{"formula": "ordered Zn0.875Hg0.125Se0.875Te0.125", "sg": "P3m1", "case": "-1% [0001] uniaxial strain", "xc": "HSE", "unit-cell parameter a [Å]": 4.113, "unit-cell edge length c [Å]": 26.75, "crystal density [g/cm^3]": 5.674, "average nearest-neighbor distance [Å]": 2.482, "shortest center-to-vertex distance in the Zn coordination polyhedron [Å]": 2.450, "distance from Zn to its farthest first-shell neighbor [Å]": 2.642}
{"formula": "carbon dioxide (CO2)", "sg": "P42/mnm", "case": "external pressure of 1 GPa", "xc": "DFT-LDA", "remark": "without LO-TO splitting", "maximum zone-center phonon frequency (no LO-TO splitting) [cm^-1]": 2391, "experiment": "CO2 (alpha-CO2 (cubic), Pa-3): highest zone-centre phonon = 2344 cm⁻¹ (film, 65 K, infrared transmission spectroscopy)"}